Computed values

When ordered Ge0.25Si0.75 in No. 160 (-1.2% biaxial strain in the (0001) plane) is calculated with PBEsol, the lowest optical phonon frequency at Γ (imaginary shown as negative) is 88.30 1/cm.
Measurements on unstrained NbP (non-centrosymmetric body-centred tetragonal (NbAs type), I41md) find a highest zone-centre phonon of 389.2 cm⁻¹ (single crystal, 300 K, polarized micro-Raman). When NbP in I41md (-0.75% biaxial strain in the (100) plane) is calculated with PBEsol (remark: without LO-TO splitting), the top zone-centre optical mode is 397 1/cm.
When HfZrTiN3 in P3m1 is calculated with SevenNet-l3i5 (machine-learned potential), the average volume per atom is 11.2 Å^3/atom.
When TiSiC2 in No. 186 is calculated with PBE, the lowest optical phonon frequency at Γ (imaginary shown as negative) is 81.84 1/cm.
We ran PBEsol+D3(BJ) on ordered PbS0.4Se0.4Te0.2 in No. 119 and found that its calculated E_g (direct) is 0.299 eV.
We ran PBE on a two-dimensional crystal of SnNbSe2Te2 (+4.8% biaxial strain in its plane) and found that its calculated VBM–CBM gap is 0.00 eV.
We ran SevenNet-l3i5 (machine-learned potential) on B2 RuAl in No. 221 (-3% uniaxial strain along [111]) and found that its strain energy is 6.672 meV per atom and its uniaxial stress (+ tensile, − compressive) is -5.712 GPa.
We ran PBEsol on ZrPb2GeO6 in No. 38 (-3.6% biaxial strain in the (100) plane, other dimensions held) and found that its strain energy is 26.38 meV per atom and its mean biaxial stress (tension positive) is -9.056 GPa.
Experimentally, TaAlO4 (C2/m) has a volume of 11.73 Å³/atom (diffraction). We ran MACE-MPA-0 (machine-learned potential) on TaAlO4 in No. 13 and found that its average volume per atom is 10.4 Å^3/atom.
When spinel Cr2FeO4 is calculated with LDA, the largest local spin magnetic moment μ_spin is 3.379 μB.
We ran RPBE on ZrNbCl6 in Fm-3m and found that its ΔH_f is -1.45 eV/atom.
We ran PBE on Fe3Mn in No. 221 (remark: doubtful; without LO-TO splitting) and found that its top zone-centre optical mode is 203 1/cm.
When a two-dimensional crystal of ReSSe is calculated with PBEsol, the nearest-neighbor distance averaged over all atoms is 2.434 angstrom, the thickness between the outermost atoms is 3.443 angstrom, the cell length a is 3.071 angstrom and the average of the 6 shortest interatomic distances from the Re site is 2.474 angstrom.
When FeTaSb (F-43m) is measured, the band gap is 0.53 eV (room-temperature FTIR reflectance). We ran LDA (VWN) on half-Heusler FeTaSb in No. 216 and found that its calculated VBM–CBM gap is 0.82 eV.
We ran PET-OMat-S+D3(BJ) (machine-learned potential) on chalcopyrite LiInS2 in I-42d and found that its shear modulus (VRH average) is 16.88 GPa, its E_Hill is 44.66 GPa, its elastic stiffness c11 is 52.94 GPa, its elastic stiffness c12 is 33.54 GPa, its elastic stiffness c13 is 36.91 GPa and its elastic stiffness c33 is 59.06 GPa.
In experiments on PtFe (P4/mmm), the ordered moment is 2.8 μB (for Fe, by neutron diffraction, on a bulk sample). When L10 PtFe in P4/mmm is calculated with WC (remark: not the ground state; doubtful: the run may have ended in a false, metastable or unconverged electronic or spin state), the N(E) within ~0.4 eV of E_F is 1.158 states/eV per atom and the largest local spin magnetic moment μ_spin is 2.854 μB.